crystal  space group  method  volume [A^3/atom]  measured
La8ZnGa16O35  #12  HSE06  13.5  -
NiPtPb3  #62  r2SCAN  22.8  -
NiPdBe  #129  r2SCAN+rVV10  10.8  -
HgZn36Mn2PtTe40  #6  r2SCAN+rVV10  28.4  -
ScHf2Pb2N2  P2/m  r2SCAN  18.6  -
Ba7Ru8O32  P-4  r2SCAN  17.0  -
Y4Zr5W2C8  C2/m  r2SCAN  16.4  -
ordered BeGe0.5Si0.5As2  #82  r2SCAN  19.4  -
ordered ZnGa2GeAs1.2P2.8  #1  r2SCAN  20.8  -
Ba3Sc2W2O12  #224  r2SCAN  14.0  -
BS  #160  HSE06+D3  13.2  -
Ba2Mo2O4(OH)F7  #1  r2SCAN  13.8  -
RbSiTe2  #42  r2SCAN  41.2  -
ordered Zn7In0.5Ga1.5O10  #6  r2SCAN  11.6  -
kesterite Cu2CdGeS4  I-4  r2SCAN+rVV10  19.6  Cu2CdGeS4 (Pmn21): volume 19.85 Å³/atom (diffraction)
ZnO  #59  r2SCAN  11.1  ZnO (P63mc): volume 11.80 Å³/atom (diffraction)
BeWO4  #216  HSEsol  19.5  -
Mn7Ni5Al4  #215  r2SCAN  12.7  -
Cs2CrO4  #62  r2SCAN+U  21.3  volume 20.71 Å³/atom (diffraction)
Zr4As5  R-3m  r2SCAN  23.0  -
HoIrGe  Pnma  r2SCAN  18.4  -
ordered Mg0.4Hg0.2Zn0.4S  #5  r2SCAN+rVV10  21.6  -
GeAs2Te4  #166  r2SCAN+D4  27.6  -
Hf3Zr3Os4Hg3  #107  r2SCAN  18.9  -